According to PET-MAD, harmonic, on a structure that the potential relaxed and DFT didn't, tetragonal Ni2ZrS4 (space group I41/a) has a lowest Γ-point optical phonon frequency from a machine-learned potential (negative if imaginary) of 117 1/cm, a MLIP highest zone-center phonon frequency without the non-analytical correction of 410 1/cm, a minimum phonon frequency over cell-doubling q-points with a machine-learned interatomic potential (negative values denote imaginary frequencies) of 68 1/cm, a wavenumber of the largest imaginary mode from a machine-learned force field (written as negative, 0 if absent) of 0 1/cm, a highest phonon wavenumber calculated with a machine-learning force field of 410 1/cm and an average vibrational frequency calculated with a machine-learned force field of 249 1/cm.
At the r2SCAN+rVV10 level, AlTaWO7 (space group P21/c) shows a density of 7.79 g/cc, an E_compound − E_competing phases of 42 meV atom⁻¹ and an energy of cohesion of 6.89 eV per atom.
According to r2SCAN+rVV10, monoclinic CdAlGeAs3 (space group Pc) has a computed direct gap Eg^dir of 0.59 eV.
In the lab, LaCoO3 (Pm-3m) shows a volume of 11.15 Å³/atom (diffraction). At the r2SCAN+U level, orthorhombic LaCoO3 (space group Pnma) shows a mean atomic volume of 11.9 A^3/atom.
At the r2SCAN+rVV10 level, triclinic Ag2ScCl7 (space group P-1) shows a computed direct gap Eg^dir of 0.33 eV.
According to r2SCAN meta-GGA, the (1 0 0) facet of orthorhombic Ag2GeO3 (space group Cmc21) has an ionisation energy of 5.86 eV.
According to r2SCAN meta-GGA, the (102) surface of LuTaRu4Sn2 (space group I41/amd) has an E_surf of 2.07 J m⁻².
According to r2SCAN meta-GGA, orthorhombic MnFe5B3 (space group Cmcm) (remark: the magnetic order is undecided) has a magnetization M of 1.58 μ_B/atom.
At the r2SCAN meta-GGA level, SrBi2NiSe5 (space group P4/mbm) shows a formation enthalpy of -0.62 eV per atom.
According to r2SCAN meta-GGA, orthorhombic TiV2N3 (space group Immm) has a density of 5.77 g/cc, an E_compound − E_competing phases of 52 meV atom⁻¹, an energy of cohesion of 6.23 eV per atom and an electronic density of states at the Fermi level N(EF) of 0.33 per eV per atom.
At the r2SCAN+DMFT at 600 K with a fixed double counting, paramagnetic level, cubic Y3VPd12 (space group Im-3m) (double counting: fixed, bands: r2scan, kelvin: 600) shows a DMFT spectral gap in the paramagnetic state of 0.0 eV, a maximum single-axis long-lived local moment of the paramagnetic phase from DMFT of 0.75 μB and a largest single-axis instantaneous local moment from dynamical mean-field theory of 2.15 μB.
At the r2SCAN meta-GGA level, Sr2S (space group P-3m1) (no spin) shows a mean atomic volume of 37.2 A^3/atom.
According to r2SCAN+rVV10, monoclinic VBSeS3 (space group C2/m) has a mean atomic volume of 17.6 A^3/atom.
At the r2SCAN+rVV10 level, orthorhombic AlO(NO3) (space group Pcca) shows a mean atomic volume of 10.6 A^3/atom.
At the r2SCAN meta-GGA level, Li2YMn2Zr2N6H (space group Cm) shows a bulk modulus B of 134 GPa.
At the r2SCAN+U level, monoclinic BiW2O7 (space group P2/c) shows a formation enthalpy of -1.99 eV per atom.
At the r2SCAN+U level, orthorhombic Ru2VO4F2 (space group Cmmm) shows a formation enthalpy of -1.83 eV per atom.
At the r2SCAN meta-GGA level, trigonal Ag3ScO3 (space group P-3m1) shows a formation enthalpy of -1.45 eV per atom.
In experiments on Cd0.4Zn0.6O (alloy, wurtzite, P63mc), the optical gap is 2.95 eV (direct, electrodeposited polycrystalline film, optical transmission). According to r2SCAN meta-GGA, orthorhombic ordered Cd0.4Zn0.6O (space group Cmc21) has a computed direct gap Eg^dir of 0.12 eV.
According to r2SCAN+rVV10, Bi2SnTe5 (space group C2/m) has a formation enthalpy of -0.21 eV per atom.
At the r2SCAN meta-GGA level, rhombohedral In2Ga11N8 (space group R3m) (spin-paired calculation) shows a formation enthalpy of -0.45 eV per atom.
According to optB86b-vdW, orthorhombic Cu3Te4Cl4 (space group Fddd) has a density of 5.02 g/cc and an E_compound − E_competing phases of 4 meV atom⁻¹.
According to HSE06 hybrid DFT, monoclinic Zn5Al6SiO16 (space group P2/m) has a magnetization M of 0.00 μ_B/atom.
At the HSE06 hybrid DFT level, monoclinic Ca2PtRhF8 (space group C2/m) shows a computed direct gap Eg^dir of 2.13 eV and a density of 4.96 g/cc.